Calculated properties

Formula & Space group & System & Functional & Remark & Result & experimental value \\
\hline
Ti$_2$Pt$_2$Pd & P4/mbm & - & r2SCAN & - & unit cell dimension a 7.319 angstrom; c lattice constant 2.985 angstrom & - \\
lithium hexafluorotitanate (Li$_2$TiF$_6$) & P$\bar{3}$1m & - & PBEsol & - & unit cell dimension a 4.886 angstrom; c lattice constant 4.432 angstrom & a = 4.88, c = 4.55 Å (Li2ZrF6 type, high-pressure phase) \\
Zr5CuSb3 & P63/mcm & Hf substituting for Zr (8-fold site), 1 in 20 & r2SCAN & - & unit cell dimension a 8.610 angstrom; c lattice constant 5.814 angstrom; avg. dopant–NN distance (8 neighbors) 3.002 angstrom; relative change in mean atomic volume -0.166 % & - \\
Hg$_2$ZnTe$_3$ & I$\bar{4}$m2 & Sb at the Te position ($\mathrm{Sb_{Te}}$) (next to 4 Hg), 1 out of 15 & r2SCAN & - & unit cell dimension a 4.514 angstrom; c lattice constant 19.39 angstrom; avg. dopant–NN distance (4 neighbors) 2.714 angstrom; relative change in mean atomic volume -0.327 % & - \\
RuO2 & C2/m & - & r2SCAN & - & unit cell dimension a 13.93 angstrom; lattice parameter b 3.094 angstrom; c lattice constant 4.647 angstrom; density ρ 6.633 g/cm3; avg. NN distance r$_{NN}$ 1.935 angstrom; β (conventional cell) 93.73 deg & RuO2 (rutile, P42/mnm): density = 6.97 g/cm³ \\
AuCuZn$_2$ & Pmmn & Co at the Cu position ($\mathrm{Co_{Cu}}$), 1 out of 8 & r2SCAN & - & unit cell dimension a 4.415 angstrom; lattice parameter b 5.596 angstrom; c lattice constant 4.561 angstrom; avg. dopant–NN distance (12 neighbors) 2.716 angstrom; relative change in mean atomic volume -0.084 % & - \\
SnPtS$_2$Te$_2$ & Imm2 & Bi at the Te position ($\mathrm{Bi_{Te}}$) (next to 2 Pt and 1 Sn), 1 out of 8 & r2SCAN & - & unit cell dimension a 7.576 angstrom; lattice parameter b 7.965 angstrom; c lattice constant 10.63 angstrom; avg. dopant–NN distance (3 neighbors) 2.818 angstrom; relative change in mean atomic volume 0.156 % & - \\
GaAlNAs & Pmn2$_1$ & - & r2SCAN & - & unit cell dimension a 3.518 angstrom; lattice parameter b 7.297 angstrom; c lattice constant 4.863 angstrom & - \\
Y$_2$MnPt$_3$Si$_4$ & P$\bar{4}$m2 & - & r2SCAN & - & unit cell dimension a 4.105 angstrom; c lattice constant 9.884 angstrom & - \\
GeNO$_2$ & Pm & P at the Ge position ($\mathrm{P_{Ge}}$) (site 2 of 2), 1 out of 8 & rVV10 & - & unit cell dimension a 4.948 angstrom; lattice parameter b 3.045 angstrom; c lattice constant 8.127 angstrom; avg. dopant–NN distance (4 neighbors) 1.568 angstrom; relative change in mean atomic volume 1.286 % & - \\
tantalum disilicide (TaSi$_2$) & P3$_2$12 & Bi at the Si position ($\mathrm{Bi_{Si}}$), 1 out of 18 & r2SCAN & - & unit cell dimension a 4.835 angstrom; c lattice constant 6.622 angstrom; avg. dopant–NN distance (14 neighbors) 2.952 angstrom; relative change in mean atomic volume 3.487 % & - \\
Y$_4$RuIr$_2$ & R$\bar{3}$m & - & r2SCAN & - & unit cell dimension a 4.804 angstrom; c lattice constant 23.46 angstrom & - \\
C40 tantalum digermanide & - & - & r2SCAN & - & unit cell dimension a 4.967 angstrom; c lattice constant 6.751 angstrom & a = 4.95, c = 6.74 Å (hexagonal) \\
RbO$_8$ & C2/m & - & PBEsol & - & unit cell dimension a 9.439 angstrom; lattice parameter b 5.401 angstrom; c lattice constant 6.582 angstrom & - \\
Zr$_2$O & P$\bar{3}$m1 & - & r2SCAN & - & unit cell dimension a 3.276 angstrom; c lattice constant 5.195 angstrom; density ρ 6.826 g/cm3; avg. NN distance r$_{NN}$ 2.319 angstrom; closest atom–atom distance 2.319 angstrom & - \\
Ti$_5$In$_3$ & P6$_3$/mcm & Ga at the In position ($\mathrm{Ga_{In}}$), 1 out of 12 & r2SCAN & - & unit cell dimension a 8.017 angstrom; c lattice constant 5.433 angstrom; avg. dopant–NN distance (11 neighbors) 2.848 angstrom; relative change in mean atomic volume -1.135 % & - \\
Co$_4$Pd$_2$Ni & R3m & Ir at the Co position ($\mathrm{Ir_{Co}}$) (next to 9 Co and 3 Ni), x_Ir = 6.25% & PBEsol & - & unit cell dimension a 2.577 angstrom; c lattice constant 43.60 angstrom; avg. dopant–NN distance (12 neighbors) 2.549 angstrom; relative change in mean atomic volume 1.095 % & - \\
cubic perovskite BaNbO3 & Pm-3m & Ge substituting for Nb, 12.5% Ge & r2SCAN & - & unit cell dimension a 4.079 angstrom; avg. dopant–NN distance (6 neighbors) 1.946 angstrom; relative change in mean atomic volume -1.546 % & - \\
LaPdIn2 & Cmcm & - & r2SCAN & - & unit cell dimension a 4.682 angstrom; lattice parameter b 10.80 angstrom; c lattice constant 7.538 angstrom; density ρ 8.272 g/cm3; avg. NN distance r$_{NN}$ 2.874 angstrom; closest atom–atom distance 2.817 angstrom & a = 4.638, b = 10.743, c = 7.464 Å (X-ray diffraction, on the paper's own axes) \\
LaCuO$_3$ & Ama2 & Ca at the La position ($\mathrm{Ca_{La}}$), 1 out of 8 & r2SCAN & - & unit cell dimension a 5.392 angstrom; lattice parameter b 12.74 angstrom; c lattice constant 4.014 angstrom; avg. dopant–NN distance (8 neighbors) 2.475 angstrom; relative change in mean atomic volume -0.840 % & - \\
Sc$_3$PtC & Imma & - & r2SCAN & - & unit cell dimension a 6.316 angstrom; lattice parameter b 8.791 angstrom; c lattice constant 6.271 angstrom & - \\
Mn$_3$Fe$_2$Si$_3$ & P6$_3$/mcm & Mg at the Mn position ($\mathrm{Mg_{Mn}}$), 1 out of 12 & PBEsol & doubtful & unit cell dimension a 6.670 angstrom; c lattice constant 4.618 angstrom; avg. dopant–NN distance (15 neighbors) 2.756 angstrom; relative change in mean atomic volume 4.223 % & - \\
Mo$_3$Ir & Pm$\bar{3}$n & Hf at the Mo position ($\mathrm{Hf_{Mo}}$), x_Hf = 8.33% & r2SCAN & - & unit cell dimension a 4.998 angstrom; avg. dopant–NN distance (14 neighbors) 2.927 angstrom; relative change in mean atomic volume 1.896 % & - \\
Hf$_4$ZnInN$_2$ & P$\bar{6}$m2 & - & r2SCAN & - & unit cell dimension a 3.231 angstrom; c lattice constant 14.26 angstrom & - \\
Sr$_2$RuAgO$_6$ & R3 & Ba at the Sr position ($\mathrm{Ba_{Sr}}$) (6-fold site), 1 out of 8 & PBEsol & - & unit cell dimension a 5.788 angstrom; c lattice constant 13.68 angstrom; avg. dopant–NN distance (6 neighbors) 2.678 angstrom; relative change in mean atomic volume 1.023 % & - \\
MgMoN$_2$ & P6$_3$/mmc & Y at the Mg position ($\mathrm{Y_{Mg}}$), 1 out of 8 & r2SCAN & - & unit cell dimension a 2.947 angstrom; c lattice constant 10.60 angstrom; avg. dopant–NN distance (6 neighbors) 2.259 angstrom; relative change in mean atomic volume 3.352 % & - \\
YIrAsO & P4/nmm & Pt at the Ir position ($\mathrm{Pt_{Ir}}$), 1 out of 8 & r2SCAN & - & unit cell dimension a 4.003 angstrom; c lattice constant 8.184 angstrom; avg. dopant–NN distance (4 neighbors) 2.529 angstrom; relative change in mean atomic volume 0.275 % & - \\
Tl$_2$ReCl$_6$ & Fm$\bar{3}$m & Br at the Cl position ($\mathrm{Br_{Cl}}$), 1 out of 24 & r2SCAN & not the ground state & unit cell dimension a 9.922 angstrom; ⟨d$_{NN}$⟩ at the dopant site 2.511 angstrom; relative change in mean atomic volume 0.731 % & - \\
KNa$_2$BO$_3$ & Pmmn & Sr at the Na position ($\mathrm{Sr_{Na}}$), 1 out of 8 & r2SCAN & - & unit cell dimension a 5.627 angstrom; lattice parameter b 6.293 angstrom; c lattice constant 5.647 angstrom; avg. dopant–NN distance (5 neighbors) 2.464 angstrom; relative change in mean atomic volume 7.888 % & - \\
Hf$_2$ZrS$_3$Se$_3$ & P31m & - & r2SCAN+D3(BJ) & - & unit cell dimension a 6.412 angstrom; c lattice constant 6.038 angstrom & - \\
C54 RuAl$_2$ & - & vanadium at the Ru position, 1 out of 8 & r2SCAN & - & unit cell dimension a 4.733 angstrom; lattice parameter b 8.017 angstrom; c lattice constant 8.810 angstrom; avg. dopant–NN distance (10 neighbors) 2.679 angstrom; relative change in mean atomic volume 1.340 % & - \\
antiperovskite Ca3SnO & Pm-3m & Cl substituting for O, 1 in 7 & r2SCAN & - & unit cell dimension a 4.877 angstrom; avg. dopant–NN distance (6 neighbors) 2.662 angstrom; relative change in mean atomic volume 3.796 % & - \\